According to DFT (r2SCAN), Zr3Sc (space group Pm-3m, no. 221) has an enthalpy of formation of 0.05 eV atom⁻¹.

According to DFT-PBE, Ge2Bi2Te5 (space group Cm, no. 8) (under biaxial strain of +1% in the (100) plane) has a lattice constant a of 13.91 Å, a b of 6.276 Å, a c-axis lattice parameter of 9.857 Å, a ρ of 6.471 g/cm^3, an average nearest-neighbor distance of 2.881 Å and a minimum first-shell coordination distance d_min of Te of 2.747 Å. Experiment gives unstrained Ge2Bi2Te5 (trigonal, P-3m1) a density of 7.28 g/cm³ (87 K, from X-ray cell).

At the DFT-PBEsol level, AlGa3P4 (space group P-43m, no. 215) shows a ρ of 3.702 g/cm^3, an average nearest-neighbor distance of 2.358 Å, a lattice constant a of 5.446 Å and an average distance from the P site to its 4 nearest neighbors of 2.358 Å.

According to PBE+D3(BJ), antimony telluride (space group Pnma, no. 62) has a conduction-band effective mass of 0.20 m_e.

At the DFT-PBEsol level, an atomically thin sheet of germanium disulfide (uniaxial ΔL/L_0 = -1.5% along the in-plane direction orthogonal to a shortest lattice vector) shows a computed smallest direct gap of 1.651 eV.

According to DFT (r2SCAN), Pb2TiRuO6 (space group I4/m, no. 87) (uniaxial strain ε = +0.8% along [001]) has an average lateral strain of -0.262 %.

At the DFT-PBEsol level, LiMnSeTe (space group Cm, no. 8) shows a net magnetization of 0.00 μ_B/atom.

At the DFT-PBEsol level, orthorhombic chromium monoboride shows a volume per atom of 8.2 A^3/atom. Experiment gives it a volume of 8.55 Å³/atom (diffraction).

At the DFT (r2SCAN) level, SrBaHfTiO6 (space group P4/mmm, no. 123) shows a conduction-band effective mass of 0.71 m_e.

According to DFT-PBE, HgZn5S6 (space group P3m1) has a volume per atom of 21.3 A^3/atom.

According to DFT-PBEsol, a sheet of InSe has a computed VBM–CBM gap of 1.65 eV.

At the rSCAN level, an atomically thin sheet of CdHgBr4 shows a VBM depth below vacuum of 7.38 eV.

According to HSE06@PBE, YLuTa2O8 (space group C2) (+1.2% biaxial strain in the (001) plane) has a computed smallest direct gap of 6.244 eV.

According to PBEsol+D3, KBaI3 (space group R-3, no. 148) (remark: doubtful: it includes the strain energy of another functional's geometry) has an enthalpy of formation of -1.92 eV atom⁻¹.

According to DFT-PBEsol, PrFe2Ge2 (space group I4/mmm, no. 139) has a volume per atom of 15.9 A^3/atom. In the lab, PrFe2Ge2 (I4/mmm) shows a volume of 17.33 Å³/atom (diffraction).

According to CHGNet 0.3.0 (machine-learned potential), cubic BaTiO3 (space group Pm-3m) (+3% biaxial strain in the (110) plane) has an energy relative to the unstrained structure of 21.54 meV/atom and a mean in-plane normal stress in the tension-positive convention of 8.483 GPa.

According to DFT (r2SCAN), BaPtSi3 (space group I4mm) has a volume per atom of 19.7 A^3/atom.

At the GW (G0W0 from PBE) level, wurtzite indium phosphide (space group P6_3mc, no. 186) shows a computed smallest direct gap of 1.057 eV. When InP (P63mc) is measured, the band gap is 1.42 eV (nanostructure, 300 K, photoluminescence).

According to PBE+D3(BJ), PbFCl-type bismuth oxybromide has a lowest zone-center optical phonon frequency (negative if imaginary) of 64.24 cm-1, an ε_∞ (isotropic average) of 6.729, a long-wavelength refractive index n_∞ averaged over polarisation directions of 2.594 and a refractive index difference n_e − n_o of -0.382. Experiment gives BiOBr (layered BiOBr, P4/nmm) a refractive index of 2.2 (nanostructure, at 1550 nm, in the basal plane, spectral ellipsometry).

According to optB88-vdW, a sheet of HfZrSiGeTe8 (+2% uniaxial strain along a shortest lattice vector, other dimensions held) has an electron affinity (EA) of 3.52 eV.

At the DFT-PBEsol level, Li2TaNbO6 (space group Fm-3m) (at 2.5 GPa) shows a computed VBM–CBM gap of 1.97 eV.

According to DFT-PBEsol, a sheet of HfSe2 (-1% biaxial strain in its plane) has a VBM depth below vacuum of 6.28 eV.

At the DFT-PBEsol level, Ta3Ru3P2 (space group Pm, no. 6) shows an enthalpy of formation of -0.35 eV atom⁻¹.

At the SCAN level, Co (space group Fm-3m) shows a DOS within ~0.2 eV of E_F of 0.593 states/eV per atom, a mean Fermi velocity ⟨v_F⟩ of 5.474 10⁵ m/s, a spin polarization near E_F of -56.94 % and a largest atomic spin magnetic moment of 1.850 μ_B. As measured, Co (cubic close-packed (fcc), nanocrystalline, Fm-3m) has an ordered moment of 1.8 μB (film, 21.6 nm, for Co, 300 K, SQUID magnetometry).